{"formula": "(100)-oriented α-sodium monouranate surface", "case": "11.4 Å slab", "xc": "HSE06", "calculated minimum direct energy gap [eV]": 3.593}
{"formula": "(100)-oriented WTi2CaO8 surface", "sg": "C2/m, #12", "case": "3.5 Å slab", "xc": "HSE06", "calculated minimum direct energy gap [eV]": 1.780}
{"formula": "(010)-oriented ordered Cs0.4Li0.6Br surface", "sg": "C2/m, #12", "case": "8.7 Å slab", "xc": "r2SCAN", "calculated minimum direct energy gap [eV]": 4.981}
{"formula": "hafnium diselenide", "sg": "R-3m, #166", "case": "atomically thin sheet, 1-layer", "lab value": "bulk HfSe2 (1T, P-3m1): smallest direct gap 2.02 eV (reflectivity)", "xc": "rVV10", "calculated minimum direct energy gap [eV]": 1.454}
{"formula": "Ga5N2PAs2", "sg": "R3m", "case": "(11-20) surface, 7.3 Å film", "xc": "PBEsol", "calculated minimum direct energy gap [eV]": 0.925}
{"formula": "(100)-oriented CdRb2FCl3 surface", "sg": "Immm, #71", "case": "11.1 Å slab", "xc": "HSE12s", "calculated minimum direct energy gap [eV]": 5.204}
{"formula": "In5Ga3Te4Se4", "sg": "Cm", "case": "sheet, 1 layer", "xc": "HSE12s", "calculated minimum direct energy gap [eV]": 1.564}
{"formula": "(100)-oriented PdRb2H4 surface", "sg": "P42/mnm, #136", "case": "11.6 Å slab", "xc": "HISS", "calculated minimum direct energy gap [eV]": 4.576}
{"formula": "MgCdZn3Te5", "case": "(010) film, about 9 Å thick (on the ordered crystal's own axes), with S for the outermost Te", "xc": "HSE06", "calculated minimum direct energy gap [eV]": 2.400}
{"formula": "MgPSe3", "sg": "R-3, #148", "xc": "optB86b-vdW", "calculated minimum direct energy gap [eV]": 2.129}
{"formula": "ZrTl2Br6", "sg": "C2/m, #12", "xc": "HSE12", "calculated minimum direct energy gap [eV]": 4.106, "directionally averaged hole effective mass (harmonic mean) [m_e]": 1.512}
{"formula": "(10-10)-oriented Zn2BeSTe2 surface", "sg": "P63mc, #186", "case": "6.9 Å slab", "xc": "r2SCAN", "calculated minimum direct energy gap [eV]": 1.951}